Calculated properties

When hcp Mg [P63/mmc] (at 3 GPa) is calculated with r²SCAN, the average Fermi velocity is 10.05 10⁵ m/s and the temperature of fusion (T_fus) is 1227 K. In experiments on Mg (P63/mmc) at ambient pressure, the melting point is 923 K (99.8% Mg). When CoNi₂Ru [#65] is calculated with PBE, the average Fermi velocity is 2.593 10⁵ m/s, the spin polarization P close to the Fermi level is -36.70 %, the largest local magnetic moment (spin contribution) is 1.808 μB, the Drude ħω_p (rms average over x, y and z) is 5.769 eV and the mean ρ0 × λ over crystal directions is 5.699 10⁻¹⁶ Ω m². We ran PBE on LuPb₂ [#139] (remark: doubtful) and found that its average Fermi velocity is 6.481 10⁵ m/s. We ran revTPSS on ZrTiGe₂ [#166] (uniaxial [0001] strain of +1.6%, laterally clamped) (remark: doubtful) and found that its average Fermi velocity is 3.802 10⁵ m/s. When BaGeAs₂ [#156] is calculated with PBE+D3(BJ), the average Fermi velocity is 2.255 10⁵ m/s. We ran r²SCAN on CuTa [#63] (remark: doubtful) and found that its average Fermi velocity is 3.702 10⁵ m/s. When WSb [#194] (keeping the CrSb lattice) is calculated with RPBE (remark: doubtful), the average Fermi velocity is 3.164 10⁵ m/s. We ran PBE on NiCu [#65] and found that its average Fermi velocity is 3.496 10⁵ m/s. We ran LDA on delta-WN (+1% biaxial strain parallel to (0001)) and found that its average Fermi velocity is 7.197 10⁵ m/s, its strain-induced change in total energy is 4.297 meV atom⁻¹ and its average in-plane normal stress (+ tensile, − compressive) is 6.806 GPa. We ran LAK on LaGaGe [#187] and found that its average Fermi velocity is 4.442 10⁵ m/s. When Cd3Al [P4/mmm] is calculated with PBE+SOC (remark: doubtful), the average Fermi velocity is 12.40 10⁵ m/s. We ran LDA on TiS₂ [#164] (uniaxial [112̄0] strain of +2.25%, laterally clamped) and found that its average Fermi velocity is 3.292 10⁵ m/s, its strain-induced change in total energy is 4.389 meV atom⁻¹ and its σ (uniaxial, tension positive) is 3.550 GPa. We ran PBE on bcc Ni and found that its average Fermi velocity is 2.681 10⁵ m/s, its spin polarization P close to the Fermi level is -68.69 %, its largest local magnetic moment (spin contribution) is 0.577 μB and its energy relative to fcc is 93.86 meV atom⁻¹. In experiments on Ni (Fm-3m), the ordered moment is 0.62 μB (for Ni, neutron scattering). We ran PBEsol on L12 AuCu3 [Pm-3m] (remark: doubtful) and found that its average Fermi velocity is 8.677 10⁵ m/s. We ran PBE on L12 PdCu₃ (remark: doubtful) and found that its average Fermi velocity is 6.323 10⁵ m/s. We ran WC on Al [Fm-3m] (remark: doubtful) and found that its average Fermi velocity is 14.99 10⁵ m/s. When TaGe [P63/mmc] is calculated with r²SCAN, the average Fermi velocity is 5.379 10⁵ m/s. We ran PBEsol on Pt3Cd [Pm-3m] (remark: doubtful) and found that its average Fermi velocity is 4.021 10⁵ m/s. We ran PBEsol on HfZrN₂ [#187] (uniaxially strained by +3.6% along [0001]) (remark: doubtful) and found that its average Fermi velocity is 5.668 10⁵ m/s. We ran LDA on TiSe₂ [#164] (keeping the HfSe₂ lattice) and found that its average Fermi velocity is 2.553 10⁵ m/s. When B2 MgPd is calculated with PBEsol (remark: doubtful), the average Fermi velocity is 6.106 10⁵ m/s. We ran LDA on PdTe₂ [#164] (under 1 GPa pressure) (remark: doubtful) and found that its average Fermi velocity is 6.334 10⁵ m/s. When CdSnTe₂ [#99] is calculated with PBE (remark: doubtful), the average Fermi velocity is 4.434 10⁵ m/s. We ran PBE on TiNbN₂ [#123] (remark: doubtful) and found that its average Fermi velocity is 7.204 10⁵ m/s. When L12 Ag3Au [Pm-3m] is calculated with r²SCAN (remark: doubtful), the average Fermi velocity is 11.34 10⁵ m/s. When FeMnSSe [#160] (+1.2% biaxial strain parallel to (101̄0)) is calculated with vdW-DF, the average Fermi velocity is 2.950 10⁵ m/s and the largest local magnetic moment (spin contribution) is 3.689 μB. When ZrSe₂ [#225] is calculated with PBE+D3(BJ), the average Fermi velocity is 3.219 10⁵ m/s and the relative total energy (P42/nmc phase taken as zero) is 56.37 meV atom⁻¹. When AuCuSnBi [P3m1] is calculated with r²SCAN (remark: doubtful), the average Fermi velocity is 8.434 10⁵ m/s. We ran RPBE on CsCl-type CoTi and found that its average Fermi velocity is 3.536 10⁵ m/s, its Voigt–Reuss–Hill shear modulus is 68.34 GPa, its VRH Young's modulus is 178.4 GPa, its elastic modulus C11 is 246.5 GPa, its elastic modulus C12 is 105.8 GPa and its elastic modulus C44 is 67.03 GPa. In experiments on it, the shear modulus is 54 GPa, the Young's modulus is 143 GPa, the C11 is 203 GPa (rectangular parallelepiped resonance), the C12 is 129 GPa (rectangular parallelepiped resonance) and the C44 is 68 GPa (rectangular parallelepiped resonance). When CuCl₂ [#123] is calculated with PBE+D3(BJ), the average Fermi velocity is 4.181 10⁵ m/s, the elastic modulus C11 is 143.2 GPa, the elastic modulus C12 is 48.10 GPa, the elastic modulus C13 is -1.49 GPa, the elastic modulus C33 is 17.10 GPa and the elastic modulus C44 is -2.86 GPa. When ZnCdAl [P4mm] is calculated with PBE (remark: doubtful), the average Fermi velocity is 10.39 10⁵ m/s. We ran LDA on SnCdS₂ [#99] and found that its average Fermi velocity is 3.972 10⁵ m/s.